K2Na2OSe (P4mm), -1.6% biaxial strain in the (100) plane / r²SCAN / volume: 22 Å³/atom
3C-germanium carbide / PET-OMAD-S (machine-learned potential) / volume: 12 Å³/atom
tetragonal YB$_2$C$_2$ (I4/mcm, tetragonal) / PET-OMAD-S (machine-learned potential) / volume: 10 Å³/atom
ReSTe (F-43m) / vdW-DF3-opt1 / volume: 21 Å³/atom; vs measured: volume = 21.11 Å³/atom (296 K, diffraction)
orthorhombic CaFeCoSiP (Imm2, orthorhombic) / OFR2 / volume: 14 Å³/atom
Li3YSc2S3Te3 (P31m), -1.6% biaxial strain in the (10-10) plane / HSE06 / volume: 24 Å³/atom
Zn5CdS2Se4 (P1) / Stillinger-Weber (force field) / volume: 23 Å³/atom
rhombohedral BaTaP$_2$ (R$\bar{3}$m, rhombohedral) / r²SCAN / volume: 22 Å³/atom
triclinic Bi$_2$Sb$_4$O$_8$S (P$\bar{1}$, triclinic) / PBEsol / volume: 18 Å³/atom
trigonal GeSi$_{10}$C (P3m1, trigonal), -2% biaxial strain parallel to (0001) / AM05 / volume: 18 Å³/atom
hexagonal ordered Hg$_{0.5}$Zn$_{0.5}$Se (P6$_3$mc, hexagonal) / Stillinger-Weber (force field) / volume: 25 Å³/atom
NbSiAs (P4/nmm), -2% biaxial strain in the (110) plane / SG4 / volume: 15 Å³/atom; vs measured: unstrained NbSiAs (P4/nmm): volume = 16.04 Å³/atom (diffraction)
tetragonal LaPdGa$_5$ (P4/mmm, tetragonal) / MS1 / volume: 19 Å³/atom
monoclinic Cd$_4$SnGeO$_8$ (C2/m, monoclinic), +0.5% biaxial strain parallel to (010) / HSE06 / volume: 13 Å³/atom
tetragonal KNi$_2$Se$_2$ (I4/mmm, tetragonal), 12 GPa / LDA / volume: 16 Å³/atom; vs measured: KNi2Se2 (I4/mmm) at ambient pressure: volume = 20.49 Å³/atom (300 K, diffraction)
tetragonal BaPtAl$_6$ (P4/mmm, tetragonal) / SOGGA / volume: 20 Å³/atom
monoclinic Mn$_2$Fe$_2$PdNi (P2/m, monoclinic) / optPBE-vdW / volume: 13 Å³/atom
tetragonal SrMg$_6$In$_2$ (P4/mmm, tetragonal) / SCAN / volume: 25 Å³/atom
triclinic ordered TaAs$_{0.25}$P$_{1.75}$ (P1, triclinic) / HSE06 / volume: 16 Å³/atom
K2NaIBr2 (Immm) / vdW-DF / volume: 37 Å³/atom
NaCa2CsCl6 (R3) / PBEsol / volume: 29 Å³/atom
CrB-type YGe / LDA / volume: 21 Å³/atom
monoclinic Ag$_2$ZnGeSeS$_3$ (Cm, monoclinic) / HSE06 / volume: 23 Å³/atom
orthorhombic ordered Ga$_{0.75}$Al$_{0.25}$As (Amm2, orthorhombic) / GFN1-xTB (tight binding) / volume: 23 Å³/atom